## orthorhombic ScSbSeTe<sub>2</sub> in Imm2
MACE-MPA-0 (machine-learned potential) results
average volume per atom: 29.0 Å^3/atom

## rhombohedral NaInF<sub>4</sub> in R-3m
rev-vdW-DF2 results
average volume per atom: 13.2 Å^3/atom

## monoclinic AlV<sub>3</sub>O<sub>6</sub> in Pm
SevenNet-l3i5 (machine-learned potential) results
remark: doubtful: it relaxed to a cell whose proportions differ from the given one's by over 8%
average volume per atom: 10.9 Å^3/atom

## Ba2PSbTe6 in Fm-3m
MACE-MPA-0 (machine-learned potential) results
average volume per atom: 36.4 Å^3/atom

## tetragonal MgF<sub>2</sub>
LDA results
average volume per atom: 10.7 Å^3/atom
experiment: volume = 10.73 Å³/atom (diffraction)

## monoclinic In<sub>3</sub>Ga<sub>3</sub>S<sub>2</sub>Se<sub>4</sub> in Cm, -1% uniaxial strain along [100]
SevenNet-0+D3(BJ) (machine-learned potential) results
average volume per atom: 26.2 Å^3/atom

## monoclinic Sn<sub>2</sub>Ge<sub>5</sub>S<sub>7</sub> in C2/m
WC results
average volume per atom: 21.0 Å^3/atom

## trigonal YLuAl2O6 in No. 164
SCAN results
average volume per atom: 11.5 Å^3/atom

## IrNi3Si8 in P4/mmm
GFN1-xTB (tight binding) results
average volume per atom: 15.3 Å^3/atom

## monoclinic SrHfSb<sub>6</sub> in Cm, at 3 GPa
PBE results
average volume per atom: 27.1 Å^3/atom

## hexagonal LaCl3 in P63/m
PW91 results
average volume per atom: 26.6 Å^3/atom

## YAH (YAlO<sub>3</sub>), at 4 GPa
LDA results
average volume per atom: 11.2 Å^3/atom
experiment: YAlO3 (P63/mmc) at ambient pressure: volume = 12.34 Å³/atom (diffraction)

## TaW4Mo3 in Cmmm, +2% uniaxial strain along [010]
r2SCAN results
average volume per atom: 16.2 Å^3/atom

## cubic LiAg<sub>2</sub> in Fd-3m
PBE results
average volume per atom: 19.8 Å^3/atom

## CdMnTe2 in Cm, -1.5% biaxial strain in the (001) plane
PBEsol results
average volume per atom: 31.2 Å^3/atom

## spinel CdAl2O4 in Fd-3m
r2SCAN+D3(BJ) results
average volume per atom: 10.4 Å^3/atom